DFT results

At the PBEsol level, K8SeTe3 [Pm-3m] shows a calculated band gap of 2.0 eV.

According to PET-OMAD-S (machine-learned potential), cubic GeS [Fm-3m] has a bulk modulus of 70 GPa. As measured, GeS (alpha-SnS type, Pnma) has a bulk modulus of 40.7 GPa.

At the HSE06 level, MgTi2O4 [Fd-3m] shows a calculated band gap of 0.0 eV.

According to r2SCAN, a sheet of HfSe2 has a mean in-plane Young's modulus of the sheet of 73.55 N/m.

According to GW (G0W0@PBE), GeO8Si2Zr [C2/m] has a calculated smallest direct gap of 5.003 eV.

At the PBE level, InLu2N3 [Immm] shows a density of 10.54 g/cm³, a mean distance to the nearest neighbour of 2.349 Å, a lattice constant a of 3.367 Å, a lattice constant b of 4.755 Å, a lattice constant c of 9.977 Å and a mean distance from the Lu site to its 6 nearest neighbours of 2.359 Å.

According to MACE-MPA-0 (machine-learned potential), Bi4Cd3Nb2 [P-43m] has a bulk modulus of 47 GPa.

At the PBEsol level, B4GaN5 [R3m] (+1% equibiaxial strain in (10-10)) shows a volume of 7 Å³ per atom.

According to PBE+U, K2LiCo3F12 [C2/m] has a volume of 15 Å³ per atom.

At the GLLB-SC level, LiNaO6TaV [R3] shows a hole mass (harmonic mean over directions) of 2.958 m_e.

According to HSEsol, an isolated sheet of PbSc2Te4 has a calculated band gap of 1.3 eV.

According to r2SCAN, O3PtZn [Cmcm] has a lattice constant a of 3.055 Å, a lattice constant b of 9.545 Å, a lattice constant c of 7.083 Å, a density of 9.921 g/cm³, a mean distance to the nearest neighbour of 2.023 Å and a shortest distance from Zn to its first shell of neighbours of 2.033 Å.

At the LDA level, HfO8Sn2Zr [I-4] shows a calculated band gap of 3.1 eV.

According to r2SCAN+rVV10, Al8Se5S3 [Pm] has a calculated band gap of 1.5 eV.

According to CHGNet 0.3.0 (machine-learned potential), Cs2F6Si [Fm-3m] (remark: without LO-TO splitting) has a highest zone-center phonon of 678 cm⁻¹. Experiment gives it a highest zone-centre phonon of 723 cm⁻¹ (powder, infrared absorption in Nujol mull).

At the PW91 level, a sheet of CdI2 (+2% biaxial strain in its plane) shows an electron affinity of 4.1 eV.